DFT results

formula & space group & system & theory & remark & result & observed \\
\hline
fluorite-type CoSi$_{2}$ & Fm$\bar{3}$m, #225 & P = 6 GPa & RPBE & - & density of states within about 0.2 eV of the Fermi level 0.348 states/eV per atom; mean Fermi velocity 7.387 10⁵ m/s & - \\
Sn$_{2}$GeSiO$_{8}$ & Pm, #6 & (001) biaxial strain, ε = +1.5% & MACE-MPA-0 (machine-learned potential) & - & volume 11 Å³ per atom & - \\
Bi$_{2}$AlGa & P$\bar{4}$m2, #115 & - & DFT (PBE) & - & lattice constant a 4.566 Å; lattice constant c 6.421 Å; density 6.383 g/cm³; mean distance to the nearest neighbour 2.790 Å; shortest distance from Al to its first shell of neighbours 2.789 Å; longest distance from Al to its first shell of neighbours 2.789 Å & - \\
InB$_{5}$N$_{6}$ & P$\bar{6}$2m, #189 & - & SCAN & - & calculated smallest direct gap 2.778 eV & - \\
Hf$_{2}$SnPbO$_{6}$ & P4/mmm, #123 & - & DFT (PBEsol) & doubtful & formation energy -2.5 eV per atom & - \\
W4Se5Te3 & P3m1 & -1.5% biaxial strain in the (0001) plane & PET-MAD-S 1.6+D3(BJ) (machine-learned potential) & - & volume 22 Å³ per atom & - \\
LuTa3O9 & P21/m & -2.25% biaxial strain in the (100) plane, other dimensions held & DFT (PBEsol) & doubtful & electron effective mass 1.68 electron masses & - \\
SnAu$_{2}$Te$_{3}$ & Imm2, #44 & - & PET-MAD-S 1.6 (machine-learned potential) & - & shear modulus (Hill average) 11.80 GPa; Young's modulus (Hill average) 32.79 GPa & - \\
Rh$_{6}$GeSi & P4/mmm, #123 & - & DFT (PBE) & - & density 10.71 g/cm³; mean distance to the nearest neighbour 2.673 Å; lattice constant a 3.819 Å; lattice constant c 7.639 Å; mean distance from the Rh site to its 12 nearest neighbours 2.701 Å & - \\
MgTiO3 & C2/m & - & r2SCAN meta-GGA & - & shortest distance from Ti to another atom 1.762 Å & - \\
Cd$_{3}$HgS$_{2}$Te$_{2}$ & P3m1, #156 & - & PET-OMat-S (machine-learned potential) & - & shear modulus (Hill average) 12.70 GPa; Young's modulus (Hill average) 34.54 GPa; elastic constant C11 59.78 GPa; elastic constant C12 33.53 GPa; elastic constant C13 28.83 GPa; elastic constant C33 67.61 GPa & - \\
1T-VTe$_{2}$ & - & - & DFT-LDA & doubtful & volume 23 Å³ per atom & VTe2 (C2/m): volume 24.47 Å³/atom (diffraction) \\
SnPtSe4 & - & sheet & HSEsol & - & electron affinity 4.6 eV & - \\
GaAg$_{6}$Sb & Pmm2, #25 & uniaxially strained by -1.5% along [100] & PBE+D4 & - & density of states within about 0.2 eV of the Fermi level 0.293 states/eV per atom & - \\
LaMn4C4 & P42/n & - & DFT (PBE) & - & volume 10 Å³ per atom & - \\
GaBP2 & R3m & -0.5% uniaxial strain along [0001] & DFT (PBE) & - & volume 16 Å³ per atom & - \\
zinc-blende CuCl & F$\bar{4}$3m, #216 & - & PET-OMat-S (machine-learned potential) & - & volume 20 Å³ per atom & volume 19.90 Å³/atom (diffraction) \\
AlGa$_{2}$ScO$_{6}$ & Cm, #8 & (100) biaxial strain, ε = +0.75% & DFT (PBE) & - & electron effective mass 0.34 electron masses & - \\
Hg$_{2}$FI & I4mm, #107 & - & SevenNet-0 (machine-learned potential) & - & volume 32 Å³ per atom & - \\
Ni$_{2}$CaSi & P6$_{3}$/mmc, #194 & - & SevenNet-l3i5 (machine-learned potential) & - & volume 17 Å³ per atom & volume 17.16 Å³/atom (diffraction) \\
ZrHfO$_{4}$ & I$\bar{4}$m2, #119 & - & DFT (PBEsol) & - & elastic constant C33 222.8 GPa; elastic constant C44 21.37 GPa; Poisson's ratio (Hill average) 0.395; longitudinal speed of sound in a polycrystal 6.085 km/s; transverse speed of sound in a polycrystal 2.536 km/s; elastic Debye temperature 353.8 K & - \\
VFeO$_{3}$ & R3c, #161 & - & DFT (PBEsol) & - & density 5.328 g/cm³; mean distance to the nearest neighbour 1.898 Å; lattice constant a 4.921 Å; lattice constant c 13.80 Å; mean distance from the Fe site to its 6 nearest neighbours 2.054 Å & - \\
CdHg4S5 & R3m & - & Stillinger-Weber (force field) & - & shear modulus (Hill average) 27.21 GPa; Young's modulus (Hill average) 71.90 GPa; elastic constant C11 105.6 GPa; elastic constant C12 49.69 GPa; elastic constant C13 45.59 GPa; elastic constant C33 110.8 GPa & - \\
CuSrSb & P6$_{3}$/mmc, #194 & uniaxially strained by +2% along [0001] & MS2 & doubtful & density of states within about 0.2 eV of the Fermi level 0.109 states/eV per atom & - \\